Simulation summary

When the (001) surface of rock-salt HfN in Fm-3m (6.8 Å film) is calculated with optB88-vdW (remark: doubtful: it includes the strain energy of another functional's geometry), the surface formation energy is 1.84 J/m^2. When the (11-20) surface of H2Pd2Th in P6/mmm (6.9 Å film) is calculated with MACE-MPA-0 (machine-learned potential), the surface formation energy is 1.03 J/m^2. We ran PBE on GaAl3N3P in P3m1 and found that its a-axis length is 3.310 Å and its c is 11.00 Å. When Y2O3 in R-3c is calculated with PBE, the isotropic shear modulus μ (Hill approximation) is 63.11 GPa, the modulus of elasticity (Hill average) is 164.3 GPa, the elastic constant C11 is 253.1 GPa, the elastic constant C12 is 123.8 GPa, the elastic constant C13 is 86.94 GPa and the elastic constant C33 is 174.3 GPa. In the lab, Y2O3 (Ia-3) shows a shear modulus of 67 GPa and a Young's modulus of 179.8 GPa (polycrystal, 99.7% dense, ultrasonic).